DFT results

Q: What does DFT-r2SCAN give for interstitial H in MoTc2Al [Fm-3m]?
A: The interstitial hydrogen binding energy is -0.43 eV, the effective volume of one added hydrogen atom is 3.0 Å³ and the change in the cell's net magnetic moment due to a single hydrogen interstitial is 0.00 Bohr magnetons.

Task: estimate the r²SCAN+rVV10 result for the (001) surface of GaAlS3 [Pnma].
Answer: surface energy per unit area 0.27 J/m^2

Q: What does DFT-HSE06 give for Ga4SbAs2P [Pmn21, no. 31]?
A: The calculated E_g^dir is 1.38 eV and the calculated band gap including spin-orbit coupling is 1.25 eV.

Task: estimate the DFT-r2SCAN result for BaSc2Os [P4/nmm, no. 129].
Answer: theoretical density 5.06 g cm⁻³, cohesive energy 4.78 eV per atom and D(E_F) 0.56 per eV per atom

Task: estimate the DFT-r2SCAN result for Cs2PoTeO6 [Fm-3m, no. 225].
Answer: G-modulus 78 GPa and modulus of elasticity in tension 195 GPa

Task: estimate the DD-RSH-CAM with spin-orbit coupling result for KCuHfS3 [Cmcm, no. 63].
Answer: calculated E_gap 2.08 eV
When KCuHfS3 (Cmcm) is measured, the optical gap is 1.7 eV (roughly, at an unstated temperature, by diffuse reflectance, on a powder).

Q: What does DFT-r2SCAN give for the (10-1) face of Sc4Zr3O12 (scandium zirconate) [P-1, no. 2]?
A: The surface energy per unit area is 1.16 J/m^2.

Q: What does PET-MAD corrected by r²SCAN, by classical dynamics give for CaGeO3 (calcium metagermanate) [R-3c, no. 167] (element: O, temperature: 1200, vacancies: 2)?
A: The log10 O self-diffusivity (or upper limit) in MD simulations with a DFT-corrected force field at T = 1200 K and 2% O-site vacancy concentration is -6.23 cm²/s, the log₁₀ O-ion conductivity (or upper bound) at 1200 K with 2% O vacancies from MD with a DFT-corrected potential is -0.47 S/cm and the activation energy for O diffusion with 2% O vacancies from MD with a DFT-corrected potential is 0.53 eV.

Q: What does HSEsol give for Cd11Zn4AlPTe15 [Cm, no. 8]?
A: The calculated E_gap is 1.65 eV.

Q: What does DFT-r2SCAN give for Nb3Pt3Au2 [P42/n, no. 86]?
A: The volume per atom is 16.4 A^3/atom.

Q: What does r²SCAN+D3 give for Sr6Rh [Pnma]?
A: The formation enthalpy is -0.13 eV per atom.

Task: estimate the r²SCAN+rVV10 result for the (001) surface of Mg22SnTe24 [P-42m].
Answer: surface energy per unit area 0.46 J/m^2

Q: What does DFT-r2SCAN give for the (310) surface of TaW7 [Im-3m]?
A: The surface energy per unit area is 4.01 J/m^2.

Task: estimate the an optimally tuned hybrid with spin-orbit coupling result for SrGeN2 [I-42d, no. 122].
Answer: calculated E_gap 4.16 eV

Task: estimate the DFT-r2SCAN result for Bi16O25 [P1, no. 1].
Answer: formation enthalpy -1.24 eV per atom

Task: estimate the DFT-r2SCAN result for SrRh2Ge2 [I4/mmm, no. 139].
Answer: G-modulus 60 GPa and modulus of elasticity in tension 147 GPa

Task: estimate the DFT-r2SCAN result for the (100) surface of Sn3Si [I-42d].
Answer: molecular NH3 adsorption energy (DFT, r2SCAN) -0.85 eV

Task: estimate the r²SCAN+U result for Cu2Ti3Ta2O13 [C2/c].
Answer: formation enthalpy -2.75 eV per atom

Task: estimate the DFT-r2SCAN result for the (001) surface of TmMoO4Br [C2/m] (on: cation).
Answer: CO adsorption energy at a metal or metalloid cation site -0.48 eV, H2O adsorption energy at a metal or metalloid cation site -1.03 eV and adsorption energy difference (CO minus H2O) at a metal or metalloid cation site 0.55 eV

Task: estimate the DFT-r2SCAN result for Ba2B2O5 (barium pyroborate) [P21/c, no. 14].
Answer: G-modulus 21 GPa and modulus of elasticity in tension 58 GPa

Q: What does DFT-r2SCAN give for the (110) surface of Pt3Ge [Imma]?
A: The WF is 5.34 eV.

Q: What does DFT-HSE06 give for orthorhombic dicalcium stannide?
A: The calculated E_gap is 0.24 eV.
In the lab, it shows a band gap of 0.9 eV (PbCl2 type).

Q: What does DFT-r2SCAN give for K7LaIrTa7O24 [P1, no. 1]?
A: The volume per atom is 12.7 A^3/atom.

Task: estimate the r²SCAN+rVV10 result for the (100) face of Be2AlSbTe2 [Imm2, no. 44].
Answer: surface energy per unit area 0.51 J/m^2

Task: estimate the DFT-r2SCAN result for Ba3PtO4 [P-1, no. 2].
Answer: G-modulus 40 GPa and modulus of elasticity in tension 105 GPa

Task: estimate the HSE06 fit to orders, Monte Carlo result for Co3O4 (cobaltosic oxide) [Fd-3m, no. 227] (transition: Néel).
Answer: Néel temperature from HSE06 energy mapping 14 K
When Co3O4 (Fd-3m) is measured, the Néel temperature is 33 K (spinel, bulk).

Q: What does GW (G0W0@r²SCAN) give for half-Heusler ScPtSb (start: r²SCAN)?
A: The calculated E_gap is 0.83 eV.

Task: estimate the DFT-HSE06 result for Ho2V2O7 [Fd-3m, no. 227] (remark: 4f moments left out).
Answer: net spin moment 0.18 μB/atom

Q: What does DFT-r2SCAN give for Nb4O [I4/mmm, no. 139]?
A: The net spin moment is 0.00 μB/atom.

Task: estimate the DFT-r2SCAN result for Zr2NbC3 [C2/m].
Answer: theoretical density 6.96 g cm⁻³, formation energy ΔE_cp relative to the most competing phases -1 meV/atom, cohesive energy 7.68 eV per atom and D(E_F) 0.27 per eV per atom

Task: estimate the r²SCAN+rVV10 result for ordered Ga0.25Al0.75N [Cm, no. 8].
Answer: G-modulus 127 GPa and modulus of elasticity in tension 316 GPa

Task: estimate the the study of adsorption in HSE06 (starting from r²SCAN+rVV10's structures) result for the (001) face of Sr4SiTeSe [I212121, no. 24] (slab: large) (remark: at this coverage).
Answer: hydrogen adsorption energy calculated with the HSE06 hybrid functional -0.32 eV